We ran DFT (r2SCAN) on BaAg2Sn2 (I4/mmm) and found that its bulk modulus B_0 is 54 GPa. We ran hybrid DFT (HSE06) on monoclinic Ba₂VSeS₄ (C2/m) and found that its calculated min. direct gap is 1.68 eV. We ran r2SCAN+U+V on tetragonal perovskite potassium chromium trifluoride (element: Cr) and found that its mean Hubbard parameter U from r2SCAN linear-response calculations is 6.30 eV and its average metal–ligand intersite Hubbard V from linear response (r2SCAN) is 1.56 eV. When orthorhombic SrSm₂BeO₅ (Ama2) is calculated with DFT (r2SCAN), the formation enthalpy is -3.37 eV per atom. When AgVO3 (R-3) is calculated with r2SCAN+U, the formation enthalpy is -1.72 eV per atom. We ran DFT (r2SCAN) on Ti3Te (I-4) and found that its net spin moment is 0.04 Bohr magnetons per atom. When orthorhombic Li₅CuO₃ (Cmme) is calculated with DFT (r2SCAN), the volume per atom is 8.8 Å3/atom. We ran r2SCAN+rVV10 on Na3GdI6 (C2) and found that its volume per atom is 37.7 Å3/atom. We ran DFT (r2SCAN) on hexagonal ScReSi (P-62m) and found that its shear modulus is 100 GPa and its Young's modulus E is 255 GPa. When KRu(PO4)2 (C2/m) is calculated with DFT (r2SCAN), the shear modulus is 25.9 GPa and the Young's modulus E is 64 GPa. When SiH2F2 (Fmm2) is calculated with optB86b-vdW, the volume per atom is 13.4 Å3/atom. When hexagonal lithium fluoride (P6₃/mmc) is calculated with the RPA on the volume (on PBEsol's orbitals), the V_RPA is 8.05 Å3/atom. When LiF (Fm-3m) is measured, the volume is 8.17 Å³/atom (diffraction). When Na2MgC4 (P-4m2) is calculated with DFT (r2SCAN), the ρ_calc is 1.35 g cm⁻³ and the E_compound − E_competing phases is 192 meV per atom. We ran r2SCANh on Mg3ZnS4 (P63mc) and found that its net spin moment is 0.00 Bohr magnetons per atom. We ran HSE06 with spin-orbit coupling on orthorhombic CsAuS (Cmcm) and found that its calculated band gap is 2.58 eV. When tetragonal KAl₂PS₆ (I4cm) is calculated with DFT (r2SCAN), the bulk modulus B_0 is 14 GPa. When trigonal YFe₂S₂ (P-3m1) is calculated with DFT (r2SCAN) (remark: the magnetic order is undecided), the largest atom-resolved magnetic moment is 2.77 Bohr magnetons, the saturation magnetization is 0.00 T, the absolute DOS spin polarization at E_F is 0.0 % and the energy of the lowest non-ferromagnetic order relative to the ferromagnetic state is -3.8 meV per magnetic atom. When tetragonal Eu₄Bi₂O (I4/mmm) is calculated with r2SCAN+U, with Eu²⁺ and U = 5 eV, the lowest empty 4f level in r2SCAN+U is 8.6 eV and the r2SCAN+U energy of the highest occupied 4f state is -1.5 eV. We ran DFT-PBE on orthorhombic ordered Hg₀.₅Zn₀.₅Te (Pmc2₁) and found that its net spin moment is 0.00 Bohr magnetons per atom. When tetragonal KFeVO₄ (I-4) is calculated with DFT-PBE, the net spin moment is 0.57 Bohr magnetons per atom. We ran r2SCAN+rVV10 on KBiPt2O6 (C2/m) and found that its net spin moment is 0.00 Bohr magnetons per atom. We ran DFT (r2SCAN) on cubic BaPb₃ (Pm-3m) and found that its ρ_calc is 9.45 g cm⁻³, its cohesive energy (E_coh) is 3.09 eV per atom and its DOS(E_F) is 0.22 per eV per atom. When BaPb3 (Mg3In type, R-3m) is measured, the density is 9.62 g/cm³ (single crystal, X-ray density, single-crystal X-ray diffraction). When rhombohedral Ba₂BiScO₆ (R-3) is calculated with DFT-PBE, the ρ_calc is 6.86 g cm⁻³ and the cohesive energy (E_coh) is 5.32 eV per atom. We ran DFT (r2SCAN) on hexagonal Y₃PdAl₃Si₂ (P-62m) and found that its ρ_calc is 4.86 g cm⁻³, its E_compound − E_competing phases is -26 meV per atom, its cohesive energy (E_coh) is 4.91 eV per atom and its DOS(E_F) is 0.37 per eV per atom. When triclinic K₃Hg₂In₃O₈ (P-1) is calculated with hybrid DFT (HSE06), the calculated band gap is 3.00 eV. We ran DFT (r2SCAN) on tetragonal Co₇PdN₂ (P4/mmm) and found that its volume per atom is 10.5 Å3/atom. When trigonal indium sulfide iodide (P3m1) is calculated with rev-vdW-DF2, the formation enthalpy is -0.48 eV per atom. When rhombohedral Sr₂CrRuO₆ (R-3) is calculated with hybrid DFT (HSE06), the calculated band gap is 2.17 eV. We ran r2SCAN+rVV10 on tetragonal HgSeS₂ (P-42₁m) and found that its net spin moment is 0.00 Bohr magnetons per atom. When tetragonal LaFeAsN (P4/nmm) is calculated with DFT (r2SCAN), the ρ_calc is 5.99 g cm⁻³ and the cohesive energy (E_coh) is 4.80 eV per atom. When cubic NaHg (Fd-3m) is calculated with DFT (r2SCAN), the ρ_calc is 7.83 g cm⁻³, the E_compound − E_competing phases is 24 meV per atom, the cohesive energy (E_coh) is 1.01 eV per atom and the DOS(E_F) is 0.37 per eV per atom. When monoclinic Pb₃FeAs₈O₂₄ (P2/m) is calculated with r2SCAN+U+rVV10 (remark: the magnetic order is undecided), the largest atom-resolved magnetic moment is 3.63 Bohr magnetons, the saturation magnetization is 0.11 T and the energy of the lowest non-ferromagnetic order relative to the ferromagnetic state is 0.0 meV per magnetic atom.